Simulation summary

formula	symmetry	system	method	remark	result	measured
ZrSSe	Cmc21	-	HSE06+D3(BJ)	-	calculated bandgap energy 1.39 eV	ZrSSe (alloy, P-3m1): band gap 1.32 eV (optical absorption)
(100)-oriented PdCuGa surface	I4mm	7.7 Å thin film	DFT (PBEsol)	-	surface energy γ 1.56 J/m2	-
(100)-oriented Ba2SrGe6 surface	Immm	4.7 Å thin film	HSE06 hybrid DFT	doubtful: this k-mesh is coarse for a metal	ionization energy 3.05 eV	-
LaAu6	C2/c	neutral Au vacancy (site 1 of 3), simulation box of 28 atoms	DFT (PBEsol)	-	electronic density of states near the Fermi level (within about 0.4 eV) 0.380 states/eV per atom	-
ZrTiN2	C2/m	-	r2SCAN meta-GGA	-	electronic density of states near the Fermi level (within about 0.2 eV) 0.400 states/eV per atom	-
Fr4AuCl3	Cmmm	neutral Au interstitial, simulation box of 32 atoms	r2SCAN meta-GGA	-	total magnetic moment per cell 1 Bohr magnetons; maximum spin magnetic moment on a single atom 0.138 Bohr magnetons	-
Mg2Pd3Sn2	R3m	neutral Sn vacancy (11-fold site), simulation box of 28 atoms	HISS	-	electronic density of states near the Fermi level (within about 0.4 eV) 0.255 states/eV per atom	-
(110)-oriented CrIr2Zn surface	P4/mmm	5.8 Å thin film	MS-B86bl	-	electronic density of states near the Fermi level (within about 0.2 eV) 0.920 states/eV per atom; spin polarisation in the vicinity of the Fermi level 43.79 %; maximum spin magnetic moment on a single atom 2.452 Bohr magnetons	-